Simulation summary

silver tantalum oxide AgTaO3 (R-3c); HSEsol; volume 11.8 Å³/atom [experiment: AgTaO3 (R3c): volume = 12.10 Å³/atom (diffraction)]
Cu4Si3O8 (R-3m); r2SCAN+U; volume 9.6 Å³/atom
ZnAg2GeTe4 (Pc); phonons at Γ and the response to a field (r2SCAN+rVV10); DC dielectric constant specified in the AMSET settings 12.2; effective polar optical phonon energy ħω_po 19 meV
thallium strontium telluride Tl2SrTe2 (P-3m1); HSE06; HSE06 Fermi surface complexity factor for electrons 1.9; HSE06 conduction-band effective mass in the light-mass direction 0.40 m_e; HSE06 electron effective mass along the heaviest direction 0.42 m_e; min[E_CB2(k) − E_CB1(k)] for k near the CBM (HSE06) 1.19 eV; assured n-type complexity factor calculated with the HSE06 hybrid functional 1.9; assured DOS mass md* for electrons from HSE06 0.63 m_e
intermetallic Hf5Zr3Ti (P-62m); anisotropic Eliashberg theory in PBEsol, with spin-orbit coupling; Tc (anisotropic Eliashberg + SOC) 0.8 K
Ga2InLi2Si2As (P3m1); r2SCAN+rVV10; shear modulus 47 GPa; modulus of elasticity 113 GPa
Tc6NiSn (P-6m2); PBEsol; theoretical density 11.18 g/cm^3; energy above the lowest-energy combination of other phases 182 meV per atom; DOS(EF) 0.99 per eV per atom
intermetallic HfZn2Al (P4/mmm); PBEsol; volume 15.9 Å³/atom
ZnBeO2 (I-42d), temperature: 300; Boltzmann equation in the hybrid HSE06; HSE06 lattice thermal conductivity κ_lat at room temperature, averaged over x, y and z 26.3 W m⁻¹ K⁻¹; lowest directional lattice thermal conductivity at room temperature from the Boltzmann transport equation with HSE06 23.79 W m⁻¹ K⁻¹; lattice thermal conductivity anisotropy ratio κ_max/κ_min at room temperature (BTE, HSE06) 1.16; mean frequency-normalised phonon linewidth at room temperature from HSE06 Boltzmann transport 0.88 %; HSE06 BTE fraction of phonon thermal conductivity arising from intermode tunneling at room temperature 1.21 %
BeHf3BN2 (R3m), spin-orbit: if heavy; the Boltzmann equation for a metal (r2SCAN, scaled by Ziman's formula, with PBEsol's spin-orbit correction); ρph(77 K) from Ziman's formula (r2SCAN, with any SOC correction) 1.28 μΩ-cm
α-Al2O3, temperature: 300; r2SCAN; phonon thermal conductivity along the c axis at room temperature from r2SCAN Boltzmann transport calculations 38.81 W m⁻¹ K⁻¹ [experiment: thermal conductivity = 0.42 W/(cm K), or 42 W/(m K) (sapphire, single crystal, along c)]
indium tantalum chloride InTaCl3 (R-3); r2SCAN; calculated band gap 0.81 eV
V2CrFe2LiO8 (P43212); r2SCAN+U; calculated direct band gap 1.08 eV
LaCrO3 (Pnma), temperature: 600; r2SCAN+U; four-phonon contribution to the total scattering rate of heat-carrying phonons at 600 K (BTE, r2SCAN+U) 11.6 %; thermal-conductivity-weighted median phonon mean free path Λ50 at 600 K (Boltzmann transport, r2SCAN with Hubbard U) 19.3 nm
calcium cobalt tin antimonide CaCo4Sn2Sb10 (P1), temperature: 300; r2SCAN+rVV10; r2SCAN-BTE phonon thermal conductivity at room temperature, maximised over all directions 4.02 W m⁻¹ K⁻¹; isotopically pure average lattice thermal conductivity at room temperature (r2SCAN, BTE) 3.96 W m⁻¹ K⁻¹; four-phonon scattering fraction for heat-carrying modes at room temperature from the Boltzmann transport equation with r2SCAN 10.8 %; phonon mean free path at 50% cumulative lattice thermal conductivity at room temperature (BTE, r2SCAN) 57.9 nm; aa component of the lattice thermal conductivity tensor at room temperature (BTE with r2SCAN force constants) 3.91 W m⁻¹ K⁻¹; r2SCAN lattice thermal conductivity κL in the b direction at room temperature from the phonon Boltzmann equation 3.96 W m⁻¹ K⁻¹
ZnSi7P2 (I-4m2), temperature: 300, grain: 20; Boltzmann equation in r2SCAN; r2SCAN BTE lattice thermal conductivity at room temperature, averaged over x, y and z 39.82 W m⁻¹ K⁻¹; minimum over directions of the lattice thermal conductivity κl at room temperature from r2SCAN Boltzmann transport 21.90 W m⁻¹ K⁻¹; lattice thermal conductivity anisotropy ratio κ_max/κ_min at room temperature (BTE, r2SCAN) 2.23; ⟨Γ/ω⟩ (phonon BTE, r2SCAN, 300 K) 0.44 %; relative coherence contribution to the lattice thermal conductivity at room temperature (BTE, r2SCAN) 0.35 %; r2SCAN orientationally averaged lattice thermal conductivity κ_lat for 20 nm grains at room temperature 7 W m⁻¹ K⁻¹
Mg2Ga2C5N10 (P-1); r2SCANh; clamped-ion dielectric permittivity ε(∞) 3.44; lowest zone-center optical phonon frequency 55 cm⁻¹; highest Γ-point phonon frequency including LO–TO splitting 2343 cm⁻¹
GdAlO3 perovskite (Pnma); r2SCAN (remark: without scattering by spins); aa component of the lattice thermal conductivity tensor at room temperature (BTE with r2SCAN force constants) 8.64 W m⁻¹ K⁻¹; r2SCAN lattice thermal conductivity κL in the b direction at room temperature from the phonon Boltzmann equation 9.99 W m⁻¹ K⁻¹; phonon thermal conductivity along the c axis at room temperature from r2SCAN Boltzmann transport calculations 11.08 W m⁻¹ K⁻¹; isotopically pure average lattice thermal conductivity at room temperature (r2SCAN, BTE) 9.98 W m⁻¹ K⁻¹; r2SCAN-BTE phonon thermal conductivity at room temperature, maximised over all directions 11.08 W m⁻¹ K⁻¹
intermetallic La3Mg (Pm-3m); r2SCAN; volume 33.8 Å³/atom
K2Cu2Se3O9 (P21/c); r2SCAN+U; net magnetization 0.00 μ_B/atom
NaBaBi (P-62m); r2SCAN+rVV10; theoretical density 5.61 g/cm^3; energy above the lowest-energy combination of other phases -80 meV per atom; E_coh 2.94 eV atom⁻¹
B2AsP (R3m); r2SCAN+rVV10; formation energy from the elements -0.29 eV atom⁻¹
intermetallic LiAg3 (P63/mmc); r2SCAN; shear modulus 19 GPa; modulus of elasticity 52 GPa
intermetallic In3Sn (Pm-3m); r2SCAN; formation energy from the elements 0.06 eV atom⁻¹
strontium bismuth oxide Sr2Bi2O5 (P21/m); r2SCAN; net magnetization 0.00 μ_B/atom
barium zinc arsenide BaZn2As2 (P-3m1), temperature: 600, bands: hse06, carriers: electrons, doping: 19; strained cells' stresses (r2SCAN); longitudinal modulus M passed to AMSET 104 GPa
CdTiMoO6 (P3); r2SCANh; calculated band gap 3.82 eV
W4Ta3GeSi13 (I4mm); Meep, on r2SCAN+rVV10; wire-grid polarizer transmittance at 365 nm 58 %
PdSbAs (P213); linear response in r2SCAN; electron-phonon coupling constant λ 0.25
potassium tungsten oxide K12WO6 (P21/c); r2SCAN; minimum plasma energy over polarizations 0.15 eV; plasma frequency anisotropy ωp,mid/ωp,max along the principal axes 1; α_sol (flat surface) 38 %; T_vis (daylight, 10 nm thick film) 97 %; quasi-static Q_LSPR (−ε1/ε2) at 633 nm 5.22; R(633 nm) 80 %
LiCu3Re6Te3S8 (R-3c); an optimally tuned hybrid with spin-orbit coupling; calculated band gap 1.92 eV
bismuth magnesium titanium oxide Bi2MgTiO6 (R3); HSE06; calculated direct band gap 4.25 eV; calculated band gap with SOC 3.82 eV; theoretical density 7.70 g/cm^3; energy above the lowest-energy combination of other phases 25 meV per atom